| crystal | space group | system | functional | remark | result | measured |
|---|---|---|---|---|---|---|
| SrCa3TeS3 | Amm2 | - | GGA-PBEsol | - | ΔHf -2.01 eV/atom | - |
| B3N2P | I-4m2 | - | GGA-PBEsol | - | polycrystalline shear modulus in the Voigt-Reuss-Hill approximation 252.3 GPa; VRH-averaged elastic modulus E 579.2 GPa; C11 612.9 GPa; C12 51.48 GPa; C13 143.1 GPa | - |
| calcium zinc silicide (Ca₂ZnSi) | Amm2 | - | optB88-vdW | - | mean atomic volume 24.8 Å3/atom | - |
| Ag₃Tl₃Te₅Se | Cm | - | r²SCAN | - | electronic density of states near the Fermi level (within about 0.4 eV) 0.609 states/eV per atom; largest normal-mode wavenumber at the simulation cell's Brillouin-zone center 124.2 cm^-1; energy of mixing ΔE_mix (reference states: AgTlSe₂ and AgTlTe₂, both in space group R3̄m) 3.200 meV per atom | - |
| intermetallic TaWRu₄Ir₂ | C2/m | - | r2SCAN+SOC | - | ΔHf -0.30 eV/atom | - |
| PTeS2 | P1 | - | rVV10 | - | directionally averaged hole effective mass (harmonic mean) 0.996 m_0 | - |
| ordered Ba₀.₇₅Sr₀.₂₅ | P4/mmm | - | r²SCAN | - | ρab (phonon-limited, 300 K) 44.16 μΩ cm; c-axis resistivity due to electron-phonon scattering at 300 K 50.67 μΩ cm; electron-phonon coupling constant λ 0.263; mean free path le of conduction electrons at 300 K 9.537 nm | - |
| Zr₂V₂CN₃ | Cmmm | - | GGA-PBEsol | - | electronic density of states near the Fermi level (within about 0.2 eV) 0.536 states/eV per atom; polycrystalline shear modulus in the Voigt-Reuss-Hill approximation 166.4 GPa; VRH-averaged elastic modulus E 412.5 GPa; νH 0.239; polycrystalline longitudinal elastic wave velocity vl 8.528 km/s; speed of sound (shear waves, polycrystal) 4.994 km/s | - |
| C₂HgN₂Se₂ | P2₁/c | - | LDA | - | mean atomic volume 19.6 Å3/atom | - |
| L12 Ni₃Pd | - | - | r²SCAN | - | mass per unit volume 9.981 g cm⁻³; average nearest-neighbour interatomic distance 2.552 Å; unit-cell edge length a 3.609 Å; Pd-site bond length averaged over the 12 nearest neighbours 2.552 Å | - |
| intermetallic ScIrCoGa | F4̄3m | - | LAK | - | electronic density of states near the Fermi level (within about 0.2 eV) 0.237 states/eV per atom; average Fermi velocity 2.733 10⁵ m/s | - |
| MgO2 | Pa-3 | +3% uniaxial strain along [001] | AM05 | - | E(ε) − E(0) 5.031 meV per atom; uniaxial stress (+ tensile, − compressive) 5.850 GPa | - |
| yttrium oxyfluoride (YOF) | P4/nmm | - | MACE-MPA-0 (machine-learned potential) | - | lowest Γ-point phonon frequency excluding acoustic modes (imaginary reported as negative) 93.64 cm^-1 | - |
| yttrium ruthenium palladium silicide (YRuPdSi₂) | I4̄m2 | - | AM05 | - | ΔHf -0.97 eV/atom | - |
| CaCu5-type SrPt₅ | - | - | vdW-DF-cx | - | ΔHf -0.50 eV/atom | - |
| intermetallic Rh₅Cd | P4/mmm | +1.2% uniaxial strain parallel to [110] | GGA-PBEsol | without LO-TO splitting | highest phonon wavenumber at q = 0 (without LO–TO splitting) 238 cm^-1 | - |
| intermetallic TaIrRhAl | R3m | - | GGA-PBEsol | - | ΔHf -0.65 eV/atom | - |
| magnesium copper tungsten oxide (MgCu₂WO₆) | R3 | - | LDA+SOC | - | maximum spin magnetic moment on a single atom 0.582 μ_B; largest orbital moment magnitude on any atom 0.143 μ_B | - |
| strontium gallium silicide (SrGaSi) | I4₁md | - | r²SCAN | - | ρλ along the c-axis 20.16 10⁻¹⁶ Ω m² | - |
| magnesium scandium hafnium nitride (MgScHf₂N) | P4/mmm | - | PET-MAD-S 1.6 (machine-learned potential) | without LO-TO splitting | highest phonon wavenumber at q = 0 (without LO–TO splitting) 530 cm^-1 | - |
| tin titanium oxide (SnTiO₃) | P2₁/m | - | r²SCAN | - | mass per unit volume 4.925 g cm⁻³; average nearest-neighbour interatomic distance 1.893 Å; unit-cell edge length a 6.230 Å; unit-cell edge length b 3.680 Å; c 6.764 Å; angle between the a and c axes of the conventional cell 111.1 degrees | - |
| rubidium cobalt selenide (RbCoSe₂) | I4̄m2 | - | HSE06 | - | lowest Γ-point phonon frequency excluding acoustic modes (imaginary reported as negative) 70.42 cm^-1 | - |
| SrH₂PbO₂Cl₂ | Cm | - | PBEsol+D3(BJ) | - | directionally averaged hole effective mass (harmonic mean) 1.918 m_0 | - |
| antiperovskite Ba₃SnO | - | - | GGA-PBEsol | - | polycrystalline shear modulus in the Voigt-Reuss-Hill approximation 27.64 GPa; VRH-averaged elastic modulus E 67.89 GPa; C11 77.31 GPa; C12 23.80 GPa; C44 28.24 GPa; νH 0.228 | - |
| barium bismuth tantalum oxide (Ba₂BiTaO₆) | C2/m | - | mTASK | - | calculated bandgap 3.47 eV | Ba2BiTaO6 (R-3): band gap 3.2 eV (film, 40 nm, optical absorption) |
| LaPbO₂Br | I4mm | (001) biaxial strain, ε∥ = +2%, ε⊥ = 0 | r²SCAN | - | lowest Γ-point phonon frequency excluding acoustic modes (imaginary reported as negative) 53.30 cm^-1; mean electronic dielectric constant ε∞ 4.419; static refractive index n(0) averaged over directions 2.102; extraordinary minus ordinary refractive index -0.135 | - |
| Sb4AlNAs4 | I-4 | - | SG4 | - | ΔHf 0.23 eV/atom | - |
| ZnGa₂STe₂Se | P1 | biaxially strained by -1.6% in the (100) plane | r²SCAN | - | unit-cell edge length a 5.825 Å; unit-cell edge length b 5.739 Å; c 6.753 Å; mass per unit volume 5.163 g cm⁻³; average nearest-neighbour interatomic distance 2.417 Å; minimum first-shell distance around S 2.304 Å | - |
| Zr2CuZn | P4/mmm | - | r²SCAN | - | electronic density of states near the Fermi level (within about 0.2 eV) 0.966 states/eV per atom; average Fermi velocity 2.514 10⁵ m/s | - |
| CaGeC | P4/nmm | - | MACE-MPA-0 (machine-learned potential) | - | polycrystalline shear modulus in the Voigt-Reuss-Hill approximation 23.51 GPa; VRH-averaged elastic modulus E 59.97 GPa; C11 70.87 GPa; C12 21.56 GPa; C13 22.71 GPa; C33 143.6 GPa | - |
| ordered HfSi₀.₂₅Ge₀.₇₅ | Pm | - | PET-OMat-S (machine-learned potential) | - | speed of sound (shear waves, polycrystal) 2.418 km/s; Debye temperature ΘD from the average sound velocity 305.3 K | - |
| Cs₂LiAgThO₄ | Cm | - | LDA | doubtful: it includes the strain energy of another functional's geometry | ΔHf -2.26 eV/atom | - |